Ga$_{3}$Zr$_{4}$Hf$_{2}$O$_{3}$ (P1) by HSE06 -> theoretical band gap 0.00 eV
AlIrHfMg (F-43m) by r2SCAN -> average electronic part of the relative permittivity 16.42, long-wavelength index of refraction (isotropic average) 4.052, n$_{e}$ − n$_{o}$ 0.000
Fe$_{4}$RuNb (F-43m) by MACE-MPA-0 (machine-learned potential) -> E$_{form}$ -0.08 eV/atom
ZnIr$_{2}$Si (P4/mmm) by SevenNet-0 (machine-learned potential) (remark: without LO-TO splitting) -> highest-frequency Γ mode without LO–TO splitting 386 1/cm
RuNbTaN$_{3}$ (Amm2) by r2SCAN -> average volume per atom 10.9 Å3/atom
ordered W$_{0.5}$Mo$_{2.5}$Pt (P-4m2) by rSCAN (remark: doubtful: it includes the strain energy of another functional's geometry) -> E$_{form}$ -0.08 eV/atom
AlSc$_{2}$N$_{3}$ (I4/mmm), +2% biaxial strain in the (001) plane by AM05 -> theoretical minimum vertical band gap 0.332 eV
HfRb$_{2}$Cl$_{4}$Br$_{2}$ (I4/mmm) by r2SCAN-L -> average volume per atom 30.0 Å3/atom
NbAlO$_{4}$ (Cmmm) by r2SCAN -> hole eff. mass (directional harmonic avg.) 1.636 mₑ
Zn$_{3}$MnTe$_{4}$ (P-42m), +1.6% biaxial strain in the (110) plane, other dimensions held by vdW-DF2 -> net spin moment 0.00 μ_B/atom
PdPtB2 (I-4m2), at 4.5 GPa by HSE06 -> average volume per atom 13.1 Å3/atom
NbTaSnO$_{6}$ (Cm) by LDA (remark: doubtful) -> hole eff. mass (directional harmonic avg.) 2.467 mₑ
SrZrF6 (Fm-3m) by r2SCAN (remark: without LO-TO splitting) -> highest-frequency Γ mode without LO–TO splitting 617 1/cm
La3In2Ga (P-3m1), +0.75% uniaxial strain along [11-20] by PBEsol -> theoretical band gap 0.00 eV
HfScAu8Zn2 (P-1), at 3 GPa by HSE06 -> average volume per atom 17.2 Å3/atom
CaBa$_{2}$B$_{2}$O$_{6}$ (R-3m) by PBEsol (remark: doubtful: the cell is unstable against strain in DFT) -> C$_{44}$ 17.36 GPa, ν$_{H}$ 0.376, polycrystalline P-wave velocity 5.002 km s⁻¹, polycrystalline transverse sound velocity 2.234 km s⁻¹, Debye characteristic temperature from elastic data 314.5 K
Al$_{2}$PtRhTi$_{2}$ (P-6m2) by HSE06 -> E$_{form}$ -0.97 eV/atom
In$_{3}$PSb$_{2}$ (P3m1) by r2SCAN (remark: without LO-TO splitting) -> highest-frequency Γ mode without LO–TO splitting 297 1/cm
Fe$_{4}$Y$_{2}$Si$_{3}$Ge (Amm2), -1.2% biaxial strain in the (001) plane by r2SCAN -> maximum distance from Si to its first-shell neighbors 2.238 Å, strain perpendicular to the (001) plane 1.115 %
Ga$_{2}$CuAuSe$_{4}$ (I-4), on the lattice of AuCuIn2Se4 by SevenNet-l3i5 (machine-learned potential) -> min. optical phonon freq. at Γ (imag. as negative) 11.66 1/cm
Pd$_{2}$Pt$_{3}$ (P-3m1) by EAM (force field) -> C$_{44}$ 49.86 GPa, ν$_{H}$ 0.390, polycrystalline P-wave velocity 4.405 km s⁻¹, polycrystalline transverse sound velocity 1.867 km s⁻¹, Debye characteristic temperature from elastic data 255.7 K
1T-TaS2 (P-3m1) by vdW-DF3-opt1 (remark: without LO-TO splitting) -> highest-frequency Γ mode without LO–TO splitting 369 1/cm; vs measured: TaS2 (2H, P63/mmc): highest zone-centre phonon = 400 cm⁻¹ (Raman spectroscopy)
Al$_{3}$RuCo$_{2}$ (P4/mmm) by RPA@PBEsol (remark: doubtful: it includes the strain energy of another functional's geometry) -> E$_{form}$ -0.55 eV/atom
Mo2TeSe3 (C2/m) by BEEF-vdW -> average volume per atom 23.6 Å3/atom
Ag$_{3}$PS$_{4}$ (Pmn2$_{1}$) by CHGNet 0.3.0 (machine-learned potential) -> average volume per atom 22.3 Å3/atom; vs measured: volume = 21.32 Å³/atom (diffraction)
TaNbCo2SiGe (I-4) by HSE06 -> E$_{form}$ -0.49 eV/atom
InSn$_{2}$Au (I-4m2) by PET-OMat-S (machine-learned potential) (remark: doubtful: the cell is unstable against strain in DFT) -> C$_{11}$ 32.56 GPa, C$_{12}$ 68.83 GPa, C$_{13}$ 38.85 GPa, C$_{33}$ 50.57 GPa, C$_{44}$ -7.23 GPa
LiGaS2 (I-42d) by EV93 -> hole eff. mass (directional harmonic avg.) 0.710 mₑ
PtAu3 (P4/mmm) by MACE-MPA-0 (machine-learned potential) -> min. optical phonon freq. at Γ (imag. as negative) 53.51 1/cm
Hf2NbRh6Zn3 (Immm) by PET-OMat-S (machine-learned potential) -> average volume per atom 15.3 Å3/atom
ordered Ge$_{0.125}$Si$_{0.875}$ (P-4m2), +1.5% biaxial strain in the (001) plane by PET-OMat-S (machine-learned potential) -> average volume per atom 21.2 Å3/atom
Al$_{5}$PtCu$_{4}$ (P4/mmm) by r2SCAN-L -> E$_{form}$ -0.31 eV/atom